According to DFT-r2SCAN, H5LaSr (I41md, No. 109) has an E_f of -0.67 eV atom⁻¹.

At the DFT-r2SCAN level, B2 nickel monosilicide shows an E_f of -0.24 eV atom⁻¹. Measurements on NiSi (Pnma) find a formation enthalpy of -86.3 kJ/mol, or -0.447 eV/atom.